Simulation summary

As measured, Ga2O3 (beta (monoclinic), C2/m) at ambient pressure has a highest zone-centre phonon of 766.2 cm⁻¹ (single crystal, Raman spectroscopy). Ga2O3 (space group R-3) (under 9 GPa) was studied in GGA-PBEsol (remark: without LO-TO splitting), where its top zone-centre optical mode equals 710 cm^-1.
InAl2As3 (space group I-4m2) was studied in GGA-PBEsol, where its θD from the mean sound velocity equals 317.5 K.
Ca3W2N6 (space group I4/mmm) ((001) in-plane biaxial strain of -3.6%, no out-of-plane cell relaxation) was studied in r²SCAN, where its avg. NN distance rNN equals 2.009 Å, its distance from tungsten to the closest atom in its first coordination shell equals 1.817 Å and its longest W–neighbour distance in the first coordination sphere equals 1.928 Å.
Within PET-MAD-S 1.6 (machine-learned potential), BaMgAg (space group P4/nmm) is found to have a frequency of the highest optical mode at Γ in the computed cell of 208.9 cm^-1.
Within vdW-DF3-opt2, AlBNP (space group P3m1) ((0001) in-plane biaxial strain of +1.5%, no out-of-plane cell relaxation) is found to have a strain-induced change in total energy of 6.916 meV per atom and a mean in-plane stress (negative in compression) of 6.262 GPa.
Within PET-OMAD-S (machine-learned potential), Pb2Hg2S3Se (space group R-3m) is found to have a C44 of 12.85 GPa, a Poisson's ratio from the Hill-averaged bulk and shear moduli of 0.424, a longitudinal wave velocity of the polycrystalline aggregate of 2.958 km s⁻¹, a transverse acoustic velocity vT in polycrystalline form of 1.075 km s⁻¹ and a θD from the mean sound velocity of 127.1 K.
BaSnTeO6 (space group P-6c2) was studied in r²SCAN, where its lowest optical phonon frequency at Γ (imaginary shown as negative) equals 51.05 cm^-1, its average ε∞ equals 3.233, its n∞ (orientational average) equals 1.798 and its Δn (ne − no) equals -0.123.
SrB2S4 (space group Cccm) was studied in GGA-PBEsol, where its θD from the mean sound velocity equals 373.9 K.
Within rev-vdW-DF2, SrRh3Ga2 (space group P6/mmm) is found to have a K0 of 129 GPa.
Within DD-r2SCANH+SOC, AuNCO (space group R-3) (under 4 GPa) is found to have a theoretical lowest direct bandgap of 3.359 eV.
Within optB86b-vdW, Pt5Ga (space group P2/m) is found to have an electronic density of states near the Fermi level (within about 0.4 eV) of 0.814 states/eV per atom.
MgAs2O6 (space group P-31m) (-0.8% [11-20] uniaxial strain) was studied in GGA-PBEsol, where its atomic volume equals 10 Å3/atom.
CsLiMnTe2 (space group I-4m2) ((001) in-plane biaxial strain of +0.8%) was studied in HSE (remark: not the ground state), where its a equals 4.652 Å, its c-axis lattice parameter equals 15.63 Å, its mass per unit volume equals 4.419 g/cm3, its avg. NN distance rNN equals 3.048 Å, its distance from cesium to the closest atom in its first coordination shell equals 4.041 Å and its longest Cs–neighbour distance in the first coordination sphere equals 4.041 Å.
Within rVV10, Ti3S3Se2Te (space group P3m1) (in the Mo3S3Se2Te lattice) is found to have an electronic density of states near the Fermi level (within about 0.2 eV) of 0.736 states/eV per atom.
MgTa3B8 (space group P6/mmm) was studied in r²SCAN, where its a equals 3.075 Å, its c-axis lattice parameter equals 13.54 Å, its mass per unit volume equals 9.785 g/cm3 and its avg. NN distance rNN equals 1.995 Å.
MgPd5As (space group P4/mmm) was studied in PBEsol+SOC, where its electronic density of states near the Fermi level (within about 0.2 eV) equals 0.388 states/eV per atom.
Within GGA-PBEsol, HfSi3C4 (space group P-4m2) is found to have a lowest optical phonon frequency at Γ (imaginary shown as negative) of 117.4 cm^-1.
Ga3BN4 (space group P63mc) was studied in GGA-PBEsol, where its frequency of the highest optical mode at Γ in the computed cell equals 882.8 cm^-1 and its alloy formation enthalpy from the P63mc parent compounds GaN and BN equals 139.3 meV per atom.
MgHgMo2N4 (space group P-3m1) was studied in optB88-vdW, where its theoretical energy band gap equals 0.0 eV.
ordered In0.5Ga0.5S (space group Ima2) was studied in r²SCAN (remark: doubtful: two programs disagree under PBEsol), where its avg. NN distance rNN equals 2.407 Å and its average distance d_avg from Ga to the 4 nearest atoms equals 2.285 Å.
Within r2SCAN+rVV10, Nb3Fe3Ni3InGa2 (space group Imm2) is found to have an electronic density of states near the Fermi level (within about 0.4 eV) of 0.428 states/eV per atom, a spin polarization near the Fermi level of 5.75 %, a max. atomic spin moment ms of 1.613 Bohr magnetons and an alloy formation enthalpy from the F-43m parent compounds NbFeNiGa and NbFeNiIn of 9.142 meV per atom.
Within GW (G0W0 from HSE06), Rb2LaBiSe4 (space group P2/m) is found to have a theoretical energy band gap of 2.8 eV.
In3As2 (space group P-3m1) was studied in MACE-MPA-0 (machine-learned potential) (remark: doubtful: it relaxed to a cell whose proportions differ from the given one's by over 8%), where its modulus of rigidity (Hill average) equals 5.88 GPa, its Hill-averaged Young's modulus equals 16.59 GPa, its C11 equals 45.07 GPa, its C12 equals 40.00 GPa, its C13 equals 26.13 GPa and its C33 equals 27.87 GPa.
CsNa2Sc3Se6 (space group Cm) was studied in HSE, where its theoretical lowest direct bandgap equals 2.785 eV.